{"formula": "orthorhombic Si2N2O", "sg": "Cmc2_1", "case": "(001)-plane biaxial strain: -2%", "xc": "GGA-PBE", "computed direct band gap [eV]": 5.642}
{"formula": "monoclinic MgZnO2", "sg": "Cm", "lab value": "MgZnO2 (alloy, P63mc): band gap = 4.5 eV (film)", "xc": "PBE0@PBE", "computed direct band gap [eV]": 4.438}